GGA-PBEsol run on Ag1 At4 In1 [I-4] finished: volume = 42 Å³/atom
r²SCAN run on Mo1 Nb4 Ta1 [Cmmm] finished: volume = 18 Å³/atom
N12 run on IrRh [P4/mmm] finished: volume = 14 Å³/atom
PET-OMat-S (machine-learned potential) run on Ir1 Li1 Se2 [P-3m1] finished: volume = 18 Å³/atom
rVV10 run on ZrPt2S2Te4 [P3m1], +1.5% biaxial strain in the (0001) plane finished: volume = 25 Å³/atom
r²SCAN run on Ba1 Ca1 Se3 Zn1 [Cmcm] finished: volume = 28 Å³/atom
N12 run on C3 Ti1 V1 W1 [P3m1] finished: volume = 9 Å³/atom
PET-OMat-S (machine-learned potential) run on Be1 C1 N2 [I-4m2] finished: volume = 10 Å³/atom
r²SCAN run on Ca4 Mg1 O5 [I4/m] finished: volume = 13 Å³/atom
PET-MAD-S 1.6 (machine-learned potential) run on Sr1 Te1 [P6_3/mmc], +2.4% strain applied along the [11-20] axis finished: volume = 38 Å³/atom
SOGGA run on Al1 N3 P1 Sb3 [P3m1] (remark: doubtful: it relaxed to a cell whose proportions differ from the given one's by over 8%) finished: volume = 18 Å³/atom
rigid-ion Morse (force field) run on Al2 O3 [R3m] finished: volume = 9 Å³/atom; vs measured: Al2 O3 (R-3c): volume 8.50 Å³/atom (diffraction)
PET-MAD-S 1.6+D3(BJ) (machine-learned potential) run on In3Al2AsSb4 [R3m], at 2 GPa finished: volume = 30 Å³/atom
r²SCAN run on Ga1 Ge2 In2 Sc1 Te6 [C2] finished: volume = 29 Å³/atom
SOGGA11 run on Se3 W1 [Pm-3m] finished: volume = 30 Å³/atom
r²SCAN run on TaHf3C4 [Pm-3m] finished: volume = 12 Å³/atom